1. NiCo2TiO6 [R3, no. 146]: GGA-PBEsol shear modulus (Hill average) 93.24 GPa, Young's modulus (Hill average) 248.4 GPa, elastic constant C11 373.1 GPa, elastic constant C12 187.6 GPa, elastic constant C13 193.6 GPa, elastic constant C33 325.2 GPa
2. β-TeO2, uniaxial strain ε = +0.8% along [001]: HSE06+D3 theoretical band gap 3.46 eV [experiment: unstrained TeO2 (Pbca): optical gap 3.7 eV (optical absorption)]
3. Ag3TaSeTe3 [R3m, no. 160]: HSE06 theoretical smallest direct gap 0.761 eV
4. Ag6ZnGa [P-6m2, no. 187]: PET-OMAD-S (machine-learned potential) elastic constant C44 22.89 GPa, Poisson's ratio (Hill average) 0.378, longitudinal speed of sound in a polycrystal 3.838 km/s, transverse speed of sound in a polycrystal 1.703 km/s, elastic Debye temperature 226.6 K
5. C42F28 [P-1, no. 2]: rVV10 formation energy -0.71 eV/atom
6. Ta5W [P-3m1]: r²SCAN density 17.05 g/cm³, mean distance to the nearest neighbour 2.827 Å, lattice constant a 4.641 Å, lattice constant c 5.686 Å, mean distance from the W site to its 8 nearest neighbours 2.831 Å
7. EuMg2Ag4 [I4/mmm, no. 139]: r²SCAN volume 20.7 Å³/atom
8. YAuPd4 [F-43m, no. 216]: MS0 volume 17.0 Å³/atom
9. CsRbLi2SiO4 [P-1, no. 2]: HSE06 theoretical band gap 5.90 eV
10. Cu4Zn5 [I4/mmm], +2% biaxial strain in the (001) plane, other dimensions held: r²SCAN density of states within about 0.2 eV of the Fermi level 0.216 states/eV per atom, mean in-plane stress, positive in tension 4.697 GPa
11. GeSb2Te4, sheet, -2% uniaxial strain along the shortest lattice vector: HSE06@PBE (remark: doubtful) ionization potential 5.04 eV
12. MnFe8Pt3Pd4 [P4mm], on the lattice of MnFe8Co3Pd4: optB88-vdW magnetic moment 1.48 μB/atom
13. TaNbAl6 [Cmmm, no. 65]: GGA-PBEsol elastic Debye temperature 573.8 K
14. MgMnRu4Ga2 [P4/mmm, no. 123], ordered P4/mmm structure with 100% unlike-atom pairs: OFR2 density of states within about 0.4 eV of the Fermi level 0.817 states/eV per atom, spin polarisation near the Fermi level 8.77 %, largest spin moment on one atom 2.523 μB
15. InSiO3 [P-31m, no. 162]: HSE06 lattice constant a 5.202 Å, lattice constant c 5.764 Å, density 4.694 g/cm³, mean distance to the nearest neighbour 1.762 Å, shortest distance from In to its first shell of neighbours 2.167 Å, longest distance from In to its first shell of neighbours 2.167 Å
16. LuNi4Ga2Al [R-3m, no. 166], biaxially strained by +0.5% in the (10-10) plane: SG4 density of states within about 0.2 eV of the Fermi level 0.483 states/eV per atom
17. TiW2Mn [P4/nmm, no. 129], biaxially strained by +2.4% in the (001) plane: GGA-PBEsol (remark: doubtful: two programs disagree under PBEsol) extinction coefficient at 589 nm 3.926
18. CSe2 [Cmce, no. 64]: HSE06 onset of strong absorption (10 per μm) 3.094 eV, reflectance at 589 nm 19.29 %, refractive index at 589 nm 2.566, extinction coefficient at 589 nm 0.000, refractive index at 193 nm 1.620, extinction coefficient at 193 nm 0.278
19. CdHgZn4Se6 [P3m1, no. 156]: GGA-PBEsol formation energy -0.54 eV/atom
20. GaAuTe2 [R-3m, no. 166]: MS0 density of states within about 0.2 eV of the Fermi level 0.482 states/eV per atom, mean Fermi velocity 9.174 10⁵ m/s
21. TeP2 [P-3m1, no. 164], at p = 1 GPa: r2SCAN+D3(BJ) density of states within about 0.2 eV of the Fermi level 0.175 states/eV per atom
22. MgCd2Hg2Te5 [C2/m, no. 12], at p = 2 GPa: r²SCAN volume 27.1 Å³/atom
23. ScAl3N4 [R3m, no. 160], biaxially strained by -2.25% in the (11-20) plane: AK13 (remark: doubtful) hole mass (harmonic mean over directions) 3.483 m_e
24. MnNi5Ag6 [Immm, no. 71], with the lattice vectors of MnNi5Zn6: GGA-PBEsol bulk modulus 312 GPa
25. Mn2Hg2OF6 [Fd-3m, no. 227]: r²SCAN largest spin moment on one atom 4.480 μB
26. spinel CuRh2Se4, biaxially strained by -2.25% in the (100) plane: r²SCAN density 7.236 g/cm³, mean distance to the nearest neighbour 2.399 Å, shortest distance from Rh to its first shell of neighbours 2.467 Å, longest distance from Rh to its first shell of neighbours 2.482 Å, strain normal to the (100) plane 2.726 %
27. CuInSn [P4mm]: SCAN density of states within about 0.2 eV of the Fermi level 0.382 states/eV per atom
28. CuAsSe4 [C2/m, no. 12], sheared by +3.6% between the [100] and [010] axes: PET-OMAD-S (machine-learned potential) energy relative to the unstrained cell -4.965 meV/atom, shear stress -0.076 GPa
29. hcp Pd [P63/mmc, no. 194]: r²SCAN density of states within about 0.2 eV of the Fermi level 2.296 states/eV per atom, mean Fermi velocity 2.542 10⁵ m/s
30. Cu2SnTe3 [Cc, no. 9], uniaxial strain ε = -1% along [001]: GGA-PBEsol volume 27.9 Å³/atom
31. 4H-Ge [P63/mmc], +3% uniaxial strain along [0001], other dimensions held: GFN1-xTB (tight binding) energy relative to the unstrained cell 8.085 meV/atom, uniaxial stress, positive in tension 3.409 GPa
32. Sr2Cu2O5 [Pbam, no. 55], uniaxial strain ε = -2% along [001]: PET-OMAD-S (machine-learned potential) volume 12.1 Å³/atom